{"formula": "GaN", "sg": "No. 136", "lab value": "GaN (P63mc): pressure slope of the gap = 42 meV/GPa; GaN (wurtzite, P63mc): bulk modulus = 210 GPa (Brillouin scattering)", "xc": "r2SCAN meta-GGA", "slope of E_g versus pressure [meV/GPa]": 33.9, "computed slope of E_g versus the natural logarithm of volume [eV]": -6.20, "computed change in the smallest direct energy gap per unit volumetric strain [eV]": -6.15, "inverse volume compressibility [GPa]": 183}
{"formula": "C₁₀H₁₂N₂O₂", "sg": "No. 2", "xc": "r2SCAN+rVV10", "slope of E_g versus pressure [meV/GPa]": -66.9, "computed slope of E_g versus the natural logarithm of volume [eV]": 0.87, "computed change in the smallest direct energy gap per unit volumetric strain [eV]": 1.10, "inverse volume compressibility [GPa]": 13.0}
{"formula": "Mg₂RuH₄", "sg": "No. 63", "xc": "r2SCAN meta-GGA", "slope of E_g versus pressure [meV/GPa]": -0.5, "computed slope of E_g versus the natural logarithm of volume [eV]": 0.04, "computed change in the smallest direct energy gap per unit volumetric strain [eV]": -0.94, "inverse volume compressibility [GPa]": 69.9}
{"formula": "Sr2Ni3F10", "sg": "C2/m", "xc": "r2SCAN+U", "slope of E_g versus pressure [meV/GPa]": 12.4, "computed slope of E_g versus the natural logarithm of volume [eV]": -1.05, "computed change in the smallest direct energy gap per unit volumetric strain [eV]": -0.76, "volume scaling exponent of the magnetic moment": 0.01, "inverse volume compressibility [GPa]": 84.5}
{"formula": "CsKAgSb", "sg": "No. 11", "xc": "r2SCAN+rVV10", "slope of E_g versus pressure [meV/GPa]": 5.5, "computed slope of E_g versus the natural logarithm of volume [eV]": -0.11, "computed change in the smallest direct energy gap per unit volumetric strain [eV]": 0.45, "inverse volume compressibility [GPa]": 19.6}
{"formula": "double perovskite Ca₂InNbO₆", "xc": "r2SCAN meta-GGA", "slope of E_g versus pressure [meV/GPa]": 25.0, "computed slope of E_g versus the natural logarithm of volume [eV]": -4.05, "computed change in the smallest direct energy gap per unit volumetric strain [eV]": -4.08, "inverse volume compressibility [GPa]": 162}
{"formula": "FeInO₃", "sg": "No. 148", "xc": "r2SCAN+U", "slope of E_g versus pressure [meV/GPa]": -0.3, "computed slope of E_g versus the natural logarithm of volume [eV]": 0.06, "volume scaling exponent of the magnetic moment": 0.02, "inverse volume compressibility [GPa]": 193}
{"formula": "Ba₂SrMoO₆", "sg": "No. 87", "xc": "r2SCAN meta-GGA", "slope of E_g versus pressure [meV/GPa]": 12.2, "computed slope of E_g versus the natural logarithm of volume [eV]": -1.37, "computed change in the smallest direct energy gap per unit volumetric strain [eV]": -2.19, "inverse volume compressibility [GPa]": 112}
{"formula": "SrCaSiS4", "sg": "Ama2", "xc": "r2SCAN meta-GGA", "slope of E_g versus pressure [meV/GPa]": -0.4, "computed slope of E_g versus the natural logarithm of volume [eV]": 0.01, "computed change in the smallest direct energy gap per unit volumetric strain [eV]": -0.13, "inverse volume compressibility [GPa]": 37.6}
{"formula": "Li₂VSiO₅", "sg": "No. 129", "lab value": "bulk modulus = 99 GPa (single crystal, 295 K, high-pressure single-crystal XRD to 8.5 GPa)", "xc": "r2SCAN+U", "slope of E_g versus pressure [meV/GPa]": -3.9, "computed slope of E_g versus the natural logarithm of volume [eV]": 0.42, "computed change in the smallest direct energy gap per unit volumetric strain [eV]": 0.10, "volume scaling exponent of the magnetic moment": 0.19, "inverse volume compressibility [GPa]": 108}
{"formula": "Zn3ScGaO6", "sg": "R3m", "xc": "r2SCAN meta-GGA", "slope of E_g versus pressure [meV/GPa]": 17.0, "computed slope of E_g versus the natural logarithm of volume [eV]": -2.91, "computed change in the smallest direct energy gap per unit volumetric strain [eV]": -2.92, "inverse volume compressibility [GPa]": 171}
{"formula": "ZnVMoO₄", "sg": "No. 15", "xc": "r2SCAN+U", "slope of E_g versus pressure [meV/GPa]": -9.0, "computed slope of E_g versus the natural logarithm of volume [eV]": 1.60, "computed change in the smallest direct energy gap per unit volumetric strain [eV]": 0.34, "volume scaling exponent of the magnetic moment": 0.34, "inverse volume compressibility [GPa]": 178}
{"formula": "CrVF₆", "sg": "No. 148", "xc": "r2SCAN+U", "slope of E_g versus pressure [meV/GPa]": -10.3, "computed slope of E_g versus the natural logarithm of volume [eV]": 0.36, "computed change in the smallest direct energy gap per unit volumetric strain [eV]": 0.24, "volume scaling exponent of the magnetic moment": 0.00, "inverse volume compressibility [GPa]": 34.6}
{"formula": "GeTaF₇", "sg": "No. 11", "xc": "r2SCAN+rVV10", "slope of E_g versus pressure [meV/GPa]": -40.4, "computed slope of E_g versus the natural logarithm of volume [eV]": 1.23, "computed change in the smallest direct energy gap per unit volumetric strain [eV]": 1.07, "inverse volume compressibility [GPa]": 30.3}
{"formula": "Sr₅P₄", "sg": "No. 64", "xc": "r2SCAN+rVV10", "slope of E_g versus pressure [meV/GPa]": -43.7, "computed slope of E_g versus the natural logarithm of volume [eV]": 2.07, "computed change in the smallest direct energy gap per unit volumetric strain [eV]": 1.19, "inverse volume compressibility [GPa]": 47.4}
{"formula": "Ba₃VO₆", "sg": "No. 36", "xc": "r2SCAN meta-GGA", "slope of E_g versus pressure [meV/GPa]": -8.8, "computed slope of E_g versus the natural logarithm of volume [eV]": 0.43, "computed change in the smallest direct energy gap per unit volumetric strain [eV]": 0.45, "volume scaling exponent of the magnetic moment": 0.10, "inverse volume compressibility [GPa]": 49.4}
{"formula": "NaMg₄(AsO₄)₃", "sg": "No. 122", "xc": "r2SCAN meta-GGA", "slope of E_g versus pressure [meV/GPa]": 45.8, "computed slope of E_g versus the natural logarithm of volume [eV]": -5.50, "computed change in the smallest direct energy gap per unit volumetric strain [eV]": -5.61, "inverse volume compressibility [GPa]": 120}
{"formula": "MgTeO₄", "sg": "No. 30", "xc": "r2SCAN meta-GGA", "slope of E_g versus pressure [meV/GPa]": 38.9, "computed slope of E_g versus the natural logarithm of volume [eV]": -5.75, "computed change in the smallest direct energy gap per unit volumetric strain [eV]": -5.75, "inverse volume compressibility [GPa]": 148}
{"formula": "SrNb₂O₄", "sg": "No. 57", "xc": "r2SCAN meta-GGA", "slope of E_g versus pressure [meV/GPa]": 22.8, "computed slope of E_g versus the natural logarithm of volume [eV]": -3.62, "computed change in the smallest direct energy gap per unit volumetric strain [eV]": -3.90, "inverse volume compressibility [GPa]": 159}
{"formula": "Sr₂HfSnO₆", "sg": "No. 225", "xc": "r2SCAN meta-GGA", "slope of E_g versus pressure [meV/GPa]": 65.4, "computed slope of E_g versus the natural logarithm of volume [eV]": -11.2, "computed change in the smallest direct energy gap per unit volumetric strain [eV]": -11.2, "inverse volume compressibility [GPa]": 172}
{"formula": "SrCuScTeS₂", "sg": "No. 63", "xc": "r2SCAN meta-GGA", "slope of E_g versus pressure [meV/GPa]": 18.0, "computed slope of E_g versus the natural logarithm of volume [eV]": -0.81, "computed change in the smallest direct energy gap per unit volumetric strain [eV]": -0.91, "inverse volume compressibility [GPa]": 44.7}
{"formula": "CaLaCuTeS₂", "sg": "No. 63", "xc": "r2SCAN+rVV10", "slope of E_g versus pressure [meV/GPa]": 18.4, "computed slope of E_g versus the natural logarithm of volume [eV]": -0.77, "computed change in the smallest direct energy gap per unit volumetric strain [eV]": -0.77, "inverse volume compressibility [GPa]": 42.1}
{"formula": "FeZrTe", "sg": "F-43m", "xc": "r2SCAN meta-GGA", "slope of E_g versus pressure [meV/GPa]": 9.7, "computed slope of E_g versus the natural logarithm of volume [eV]": -1.43, "computed change in the smallest direct energy gap per unit volumetric strain [eV]": -2.90, "inverse volume compressibility [GPa]": 147}
{"formula": "GdMoO₄F", "sg": "No. 14", "xc": "r2SCAN meta-GGA", "slope of E_g versus pressure [meV/GPa]": 4.5, "computed slope of E_g versus the natural logarithm of volume [eV]": -0.39, "computed change in the smallest direct energy gap per unit volumetric strain [eV]": -0.41, "volume scaling exponent of the magnetic moment": 0.01, "inverse volume compressibility [GPa]": 85.8}